Computed values

## Cd2Mn2N in Cmmm
DFT-PBEsol results
DOS within ~0.4 eV of E_F: 0.607 states/eV per atom
maximum site-projected spin moment: 2.840 μ_B

## ilmenite-type TiMgO3
DFT (LDA) results
volume: 9.9 Å³ per atom
experiment: volume 10.26 Å³/atom (diffraction)

## LaSO in Cmce
DFT (r2SCAN) results
longest La–neighbour distance in the first coordination sphere: 2.430 Å

## GeRuSi in F-43m
WC results
calculated bandgap: 0.00 eV